{"compound": "trigonal HgMgS4Zn2", "space_group": "P3m1", "method": "GGA-PBE", "volume per atom [Å³ per atom]": 22.5}
{"compound": "monoclinic InN2Y", "space_group": "C2/m", "system": "+2% strain applied along the [100] axis", "method": "GGA-PBEsol", "volume per atom [Å³ per atom]": 13.6}
{"compound": "monoclinic Cu3MgO4", "space_group": "Cm", "method": "SevenNet-0 (machine-learned potential)", "compression modulus [GPa]": 116}
{"compound": "orthorhombic AsCoTa", "space_group": "Pnma", "method": "GGA-PBE", "ΔHf [eV atom⁻¹]": -0.41}
{"compound": "wurtzite GaN", "space_group": "P63mc", "system": "-0.75% biaxial strain in the (0001) plane", "method": "GGA-PBEsol", "strain perpendicular to the (0001) plane [%]": 0.359}
{"compound": "monoclinic Se5TaV", "space_group": "Pm", "system": "P = 9 GPa", "method": "PET-OMAD-S (machine-learned potential)", "volume per atom [Å³ per atom]": 18.5}
{"compound": "Zn3InGaO6", "space_group": "R3m", "system": "+3.6% biaxial strain in the (0001) plane", "method": "DFT-LDA", "volume per atom [Å³ per atom]": 11.9}
{"compound": "CdHg4Te5", "space_group": "I-4m2", "method": "GGA-PBEsol", "volume per atom [Å³ per atom]": 34.7}
{"compound": "orthorhombic Hf2MgO5", "space_group": "Cmcm", "system": "constrained to the MgTi2O5 lattice", "method": "GGA-PBE", "computed VBM–CBM gap [eV]": 5.24}
{"compound": "α-molybdenum disilicide", "method": "CHGNet 0.3.0 (machine-learned potential)", "Debye temperature from elastic constants [K]": 362.9, "expt.": "Debye temperature 759 K (single crystal, from elastic constants, from pulse-echo elastic constants at room temperature)"}
{"compound": "cubic AgBa2Sb", "space_group": "Fm-3m", "system": "(110)-plane biaxial strain: -0.5%", "method": "MACE-MPA-0 (machine-learned potential)", "energy difference ΔE with respect to the unstrained lattice [meV/atom]": 0.302, "mean in-plane normal stress in the tension-positive convention [GPa]": -0.259}
{"compound": "orthorhombic NbS8W3", "space_group": "Imm2", "system": "(010)-plane biaxial strain: -3%", "method": "rev-vdW-DF2", "volume per atom [Å³ per atom]": 17.3}
{"compound": "tetragonal AgCrO4Sr2", "space_group": "P4/mmm", "method": "PET-OMat-S (machine-learned potential)", "remark": "not the ground state; without LO-TO splitting", "highest Γ-point phonon frequency [cm-1]": 580}
{"compound": "trigonal SSeSn", "space_group": "P3m1", "method": "HSE", "computed minimum direct energy gap [eV]": 1.408}
{"compound": "monoclinic CoIr2NiSi4", "space_group": "Pm", "method": "GGA-PBE", "volume per atom [Å³ per atom]": 13.4}
{"compound": "CV2", "space_group": "P-3m1", "system": "+0.75% biaxial strain in the (0001) plane", "method": "GFN1-xTB (tight binding)", "energy difference ΔE with respect to the unstrained lattice [meV/atom]": 1.381, "mean in-plane normal stress in the tension-positive convention [GPa]": 1.925}
{"compound": "LuNiGa4", "space_group": "Cmcm", "method": "GGA-PBE", "lattice parameter a [Å]": 4.072, "b-axis length [Å]": 15.05, "cell length c [Å]": 6.600}
{"compound": "trigonal I6TiV", "space_group": "P-31m", "system": "+0.5% strain applied along the [0001] axis", "method": "LDA (VWN)", "density of states N(E) averaged over approximately EF ± 0.2 eV [states/eV per atom]": 0.752, "degree of spin polarisation around EF [%]": 66.78, "largest atomic spin magnetic moment [μ_B]": 2.070}
{"compound": "Sr2Mn2O5", "space_group": "Pbam", "method": "GGA-PBEsol", "remark": "not the ground state", "largest atomic spin magnetic moment [μ_B]": 3.438, "expt.": "ordered moment 3.44 μB (for Mn, 20 K, neutron powder diffraction)"}
{"compound": "monoclinic CdGeH2O4", "space_group": "Pm", "system": "(001)-plane biaxial strain: +1%", "method": "GGA-PBE", "computed minimum direct energy gap [eV]": 1.484}
{"compound": "rhombohedral C6Nb5Zr", "space_group": "R32", "system": "P = 3 GPa", "method": "SevenNet-l3i5 (machine-learned potential)", "volume per atom [Å³ per atom]": 12.0}
{"compound": "tetragonal FeMnO6Sr2", "space_group": "P4/mmm", "system": "(100)-plane biaxial strain: +0.8%", "method": "GGA-PBEsol", "magnetic moment per atom [Bohr magnetons per atom]": 0.67}
{"compound": "tetragonal PbS5Sn4", "space_group": "I4/mmm", "method": "PET-MAD-S 1.6 (machine-learned potential)", "ΔHf [eV atom⁻¹]": -0.48}
{"compound": "orthorhombic AuHO", "space_group": "Aem2", "system": "(100)-plane biaxial strain: -0.8%", "method": "PBE+D3(BJ)", "remark": "doubtful: the gap is so narrow that the bands may be inverted", "harmonic mean of the directional hole effective masses [mₑ]": 0.458}
{"compound": "wurtzite zinc selenide", "system": "-0.8% strain applied along the [0001] axis", "method": "Stillinger-Weber (force field)", "volume per atom [Å³ per atom]": 22.7, "expt.": "unstrained ZnSe (P63mc): volume 22.39 Å³/atom (diffraction)"}
{"compound": "PbSnSTe", "space_group": "P4/mmm", "system": "at 1.5 GPa", "method": "MACE-MPA-0 (machine-learned potential)", "volume per atom [Å³ per atom]": 29.7}
{"compound": "tetragonal BaSrTi2O6 (BST50)", "space_group": "I4mm", "method": "GLLB-SC", "remark": "doubtful", "harmonic mean of the directional hole effective masses [mₑ]": 1.376}
{"compound": "orthorhombic CuInO", "space_group": "Cmme", "method": "GGA-PBE", "remark": "doubtful", "cell length c [Å]": 4.431}
{"compound": "willemite-II silicon nitride", "method": "GGA-PBE", "remark": "doubtful: it includes the strain energy of another functional's geometry", "energy per atom referenced to the P63/m structure [meV/atom]": 81.50}
{"compound": "rock-salt neodymium monosulfide", "system": "-1.2% strain applied along the [001] axis", "method": "PBEsol+U", "remark": "doubtful: the cell isn't fully relaxed", "magnetic moment per atom [Bohr magnetons per atom]": 1.90}
{"compound": "orthorhombic AlAsPSb", "space_group": "Pmm2", "method": "PET-OMat-S (machine-learned potential)", "compression modulus [GPa]": 46}
{"compound": "Sc5AlN6", "space_group": "C2/m", "system": "+1% uniaxial strain along [100], other dimensions held", "method": "GGA-PBE", "nearest-neighbor distance averaged over all atoms [Å]": 2.206, "shortest N nearest-neighbour distance [Å]": 2.160, "maximum first-shell bond length around nitrogen [Å]": 2.283}